- Ir$_2$MgAl (P4/mmm, No. 123): PET-OMat-S (machine-learned potential) elastic constant C44 109.0 GPa, Poisson's ratio (Hill average) 0.257, longitudinal speed of sound in a polycrystal 4.951 km/s, transverse speed of sound in a polycrystal 2.830 km/s, elastic Debye temperature 384.9 K
- CaAg$_3$Si$_2$ (Cmmm, No. 65): vdW-DF2 volume 21.3 Å³ per atom
- HfZrO4 (P-4m2): r²SCAN lowest optical phonon at the zone centre (negative if imaginary) 81.57 cm⁻¹, lattice thermal conductivity along the c axis at 300 K 3.111 W/(m K)
- AgAl$_7$ (P4/mmm, No. 123): PET-OMAD-S (machine-learned potential) volume 16.3 Å³ per atom
- cubic CsCdCl$_3$ (Pm$\bar{3}$m, No. 221), +4.5% isotropic strain within the (001) plane: HSE06@PBE calculated smallest direct gap 3.342 eV; vs lab value: unstrained CsCdCl3 (P63/mmc): optical gap = 4.75 eV (optical absorption)
- MgYAu$_2$Zn$_2$ (P$\bar{3}$m1, No. 164): PET-OMAD-S (machine-learned potential) bulk modulus 88 GPa
- CaAg$_4$P$_2$ (Cmmm, No. 65), +1.6% biaxial strain in (001), no Poisson relaxation: GGA-PBEsol lowest optical phonon at the zone centre (negative if imaginary) 69.28 cm⁻¹
- RbTlIn$_2$Cl$_4$ (P2/m, No. 10): LDA (remark: doubtful) electron effective mass 0.40 electron masses
- Al$_3$InP$_2$Sb$_2$ (Cm, No. 8): r²SCAN volume 25.9 Å³ per atom
- CdSnSiO$_5$ (C2/c, No. 15): HSEsol calculated smallest direct gap 4.119 eV
- Ba2Zn2AsSbF2 (P4mm), -1% uniaxial strain along [100]: GGA-PBEsol volume 21.9 Å³ per atom
- YCuSnS3 (Ama2): optB88-vdW (remark: doubtful: it includes the strain energy of another functional's geometry) formation energy -1.24 eV per atom
- CaPdRhP$_2$ (I$\bar{4}$m2, No. 119): GGA-PBEsol formation energy -0.95 eV per atom
- CdBe3S4 (R3m), at 0.5 GPa: HSE volume 16.6 Å³ per atom
- Sc2SeTe (R3m): GGA-PBEsol elastic constant C13 60.15 GPa, elastic constant C33 146.4 GPa, elastic constant C44 55.63 GPa, Drude plasma energy (mean over directions) 2.665 eV, Drude plasma energy (in the basal plane) 2.898 eV, Drude plasma energy (along c) 2.124 eV
- Cs$_2$Na$_3$LiAs$_2$ (Pm, No. 6): CAM-B3LYP volume 32.3 Å³ per atom